Calculated properties

Q: What does SevenNet-0 (machine-learned potential) give for monoclinic Hf$_{5}$NbN$_{6}$ in C2/m?
A: The enthalpy of formation is -1.7 eV/atom.

Q: What does PET-OMat-S (machine-learned potential) give for a (11$\bar{2}$0)-oriented trigonal WAlN$_{2}$ surface in P3m1 (7.5 Å film)?
A: The surface energy γ is 1.5 J m⁻².

Task: estimate the DFT-PBEsol result for a (010)-oriented orthorhombic ZrNb$_{2}$ surface in Fmmm (9.9 Å film) (remark: doubtful: it includes the strain energy of another functional's geometry).
Answer: surface energy γ 1.9 J m⁻²

Task: estimate the DFT (LDA) result for a (110)-oriented zinc-blende gallium arsenide surface in F$\bar{4}$3m (14.2 Å film).
Answer: ionization potential (IP) 5.0 eV
When it is measured, the ionisation energy is 5.5 eV (zinc blende, single crystal, (110) face, cleaved in UHV).

Task: estimate the DFT (LDA) result for monoclinic ScInSi$_{2}$O$_{7}$ in C2.
Answer: calculated VBM–CBM gap 3.6 eV

Task: estimate the MACE-MPA-0 (machine-learned potential) result for a neutral Pt antisite on the Si site in hexagonal Mg$_{2}$PtSi in P6$_{3}$/mmc (32-atom cell, from the pure elements).
Answer: ΔE$_{f}$ 0.1 eV

Task: estimate the DFT (LDA) result for a sheet of InSb2Se4Br in C2/m (1 layer).
Answer: calculated smallest direct gap 1.315 eV
Measurements on bulk InSb2Se4Br (C2/m) find a band gap of 1.35 eV (UV-vis diffuse reflectance).

Q: What does DFT-PBEsol give for a (10$\bar{1}$0)-oriented rhombohedral Zr$_{3}$Te$_{2}$S surface in R32 (3.7 Å film)?
A: The work function φ is 4.2 eV.

Task: estimate the DFT-HSE06 result for monoclinic InGa$_{3}$Al$_{4}$P$_{6}$As$_{2}$ in Cm.
Answer: calculated VBM–CBM gap 2.1 eV

Task: estimate the RPBE result for a neutral As vacancy in chalcopyrite BeSnAs2 in I-42d (32-atom cell) (remark: doubtful: the moment doesn't fit the electron count, so bands are partly filled on this k-mesh).
Answer: calculated largest E$_{g}$ near the Fermi energy 0.322 eV and calculated gap between the highest occupied and lowest unoccupied levels 0.000 eV

Q: What does DFT-PBE give for a (11$\bar{2}$0)-oriented trigonal PtCuGaAs surface in P3m1 (7.6 Å film) (remark: doubtful: it includes the strain energy of another functional's geometry)?
A: The surface energy γ is 0.7 J m⁻².

Task: estimate the DFT-PBEsol result for a (110)-oriented orthorhombic MnCoPdNi surface in Pmm2 (6.3 Å film).
Answer: work function φ 4.9 eV

Q: What does DFT-HSE06 give for a B atom occupying a C lattice site (site 1 of 6) in trigonal SnSi$_{5}$C$_{6}$ in P3m1 (1 in 18)?
A: The calculated largest E$_{g}$ near the Fermi energy is 1.583 eV and the calculated gap between the highest occupied and lowest unoccupied levels is 0.000 eV.

Q: What does PW91 give for a (100)-oriented FeB-type titanium monosilicide surface in Pnma (9.7 Å film)?
A: The electronic DOS in a window of about ±0.2 eV centered on the Fermi energy is 0.538 states/eV per atom.

Task: estimate the DFT-PBEsol result for the (001) surface of reidite (zirconium silicate) (10.5 Å film).
Answer: ionization potential (IP) 7.4 eV

Q: What does SCAN give for Be substituting for Al (site 2 of 2) in Ga4Al2SbAs5 in P3m1 (25% Be) (remark: doubtful)?
A: The net spin magnetisation per cell is 0.333 μB and the largest local spin magnetic moment μ$_{spin}$ is 0.055 μB.